First-principles data

Formula  Space group  System  Method  Remark  Result  measured
Hf₃TaRh₂  P4/mmm  -  PET-MAD-S 1.6 (machine-learned potential)  -  E_f -0.59 eV per atom  -
SrV₂O₆  C2/m  at p = 2 GPa  GGA-PBEsol  -  volume per atom 12.5 Å^3/atom  SrV2O6 (Pnma) at ambient pressure: volume 12.49 Å³/atom (diffraction)
Al₂NP  Pmc2₁  -4.5% [010] uniaxial strain  r²SCAN  -  E_strained − E_unstrained 17.69 meV atom⁻¹; applied uniaxial stress (σ > 0 for tension) -8.278 GPa  -
Ba3Ti2Te6  I4/mmm  -  MS-B86bl  -  density of electronic states g(E) within roughly 0.4 eV on either side of the Fermi level 0.619 states/eV per atom; near-E_F spin polarization 84.90 %; max. atomic spin moment m_s 0.851 Bohr magnetons  -
BeCd₂O₃  Imm2  -  r²SCAN  -  E_f -1.64 eV per atom  -
SrCaCl₂Br₂  P1̄  -  optB88-vdW  -  mixing energy relative to SrClBr and CaClBr in the P21/m structure 4.475 meV atom⁻¹  -
Cs₂NaIrCl₆  P3̄m1  -  evGW0@r2SCAN  -  calculated direct gap E_g,dir 5.269 eV  -
hexagonal close-packed Ru  -  +2% [11̄00] uniaxial strain  MS-PBEl  -  volume per atom 13.6 Å^3/atom  unstrained Ru (P63/mmc): volume 13.55 Å³/atom (diffraction)
RbKBr₂F₂  Cmcm  -  AM05  -  volume per atom 26.3 Å^3/atom  -
ZrPt₆Si₄  P6̄m2  -  BEEF-vdW  -  E_f -0.72 eV per atom  -
h-BN  -  -  B3PW91  -  calculated direct gap E_g,dir 6.321 eV  BN (hexagonal (layered), P63/mmc): smallest direct gap 6.42 eV (film, 300 K, photocurrent excitation spectroscopy)
Na2Sc2S3Te  C2  -  r²SCAN  doubtful: it relaxed to a cell whose proportions differ from the given one's by over 8%  volume per atom 28.4 Å^3/atom  -